Computed values

MgNiO2 (Pmmm) by PBEsol+DMFT => maximum long-time d-shell magnetic moment in the paramagnetic phase 1.878 μB, largest instantaneous d-shell magnetic moment 1.908 μB
orthorhombic Ba2In2O5, +2% uniaxial strain along [010], other dimensions held by r2SCAN+D3(BJ) (remark: doubtful) => orientationally averaged effective hole mass (harmonic average) 0.762 mₑ
TiNb2MoO6 (R3) by MACE-MPA-0 (machine-learned potential) (remark: doubtful: it relaxed to a cell whose proportions differ from the given one's by over 8%) => bulk modulus K 194 GPa
high-pressure delta-V2O5 by GW (G₀W₀@r2SCAN) => theoretical minimum direct band gap 2.526 eV; vs experimental value: V2O5 (Pmmn): smallest direct gap = 2.3 eV (powder, diffuse reflectance)
Cr3Sn (Pm-3n), on the lattice of Cr3Al by DFT-PBEsol => maximum local spin moment 0.000 μB, Poisson's ratio (Voigt–Reuss–Hill average) 0.324, v_L (polycrystal) 7.564 km s⁻¹, transverse wave speed c_T in a polycrystalline solid 3.862 km s⁻¹, Debye temperature derived from elastic moduli 567.1 K
C26H20N2O4Se4 (C2/c) by r2SCAN+D3(BJ) => atomic volume 11 Å³ per atom
HfV2N (P4/nmm) by PET-OMat-S (machine-learned potential) (remark: doubtful: the cell is unstable against strain in DFT) => elastic stiffness coefficient c44 52.97 GPa, Poisson's ratio (Voigt–Reuss–Hill average) 0.321, v_L (polycrystal) 5.713 km s⁻¹, transverse wave speed c_T in a polycrystalline solid 2.931 km s⁻¹, Debye temperature derived from elastic moduli 416.9 K
C4H6 (C2/m), -2.25% biaxial strain in the (001) plane, other dimensions held by HISS => m_e* 0.63 mₑ
TaWCo6 (Pmm2) by DFT-PBEsol => cell parameter a 4.055 Å, b-axis lattice constant 5.082 Å, cell length c 4.439 Å, mass per unit volume 13.04 g/cm³, mean nearest-neighbour distance 2.478 Å, minimum first-shell distance around W 2.517 Å
Mn3CoSn4 (P4/mmm) by SOGGA => magnetic moment per atom 1.2 μ_B/atom
PbGeTe6 (P4/mmm) by r2SCAN+rVV10 => atomic volume 31 Å³ per atom
MnAu7 (Fm-3m), on the lattice of MnRh7 by DFT-PBEsol => D(E) averaged from about 0.4 eV below to about 0.4 eV above E_F 0.493 states/eV per atom, maximum local spin moment 3.686 μB
Cr3FeS4 (I-42m), on the lattice of Cu3FeS4 by DFT-HSE06 => D(E) averaged from about 0.2 eV below to about 0.2 eV above E_F 0.364 states/eV per atom, spin polarization around the Fermi energy 99.92 %, maximum local spin moment 3.369 μB
Pb4SSeTe2 (P4/mmm) by SevenNet-l3i5 (machine-learned potential) => ΔE_f -0.4 eV per atom
Ni8AgAl3 (P-6m2) by PET-OMat-S (machine-learned potential) => atomic volume 12 Å³ per atom
Fe2Rh3Ge (P-3m1) by DFT-r2SCAN => magnetic moment per atom 1.4 μ_B/atom
RuIr3O8 (Immm), -2% biaxial strain in the (100) plane by DFT-r2SCAN => cell parameter a 6.405 Å, b-axis lattice constant 6.235 Å, cell length c 6.239 Å, mass per unit volume 10.74 g/cm³, mean nearest-neighbour distance 1.935 Å, minimum first-shell distance around Ir 1.936 Å
Ta8V (I4/mmm) by DFT-PBEsol => cell parameter a 9.761 Å, cell length c 3.251 Å, mass per unit volume 16.07 g/cm³, mean nearest-neighbour distance 2.783 Å
In3Al3P2As4 (P3m1), +0.75% biaxial strain in the (0001) plane by DFT-PBEsol => m_e* 0.06 mₑ
ZnSiO3 (R32), -0.5% biaxial strain in the (0001) plane by DFT-r2SCAN => m_e* 0.34 mₑ
Sc2O3 (R3m) by MACE-MPA-0+D3(BJ) (machine-learned potential) => ΔE relative to C2/m 66.21 meV per atom
SnPtO4 (Cmmm), -0.75% biaxial strain in the (100) plane by HSEsol => theoretical minimum direct band gap 1.604 eV, strain energy E_s 2.613 meV per atom, mean in-plane stress (negative in compression) -5.132 GPa
TiMo3S2Se6 (P3m1) by r2SCAN+D3(BJ) => ΔE_f -0.9 eV per atom
NaCu2LaP2 (P-3m1) by DFT-r2SCAN => cell parameter a 4.056 Å, cell length c 7.992 Å, mass per unit volume 5.118 g/cm³, mean nearest-neighbour distance 2.574 Å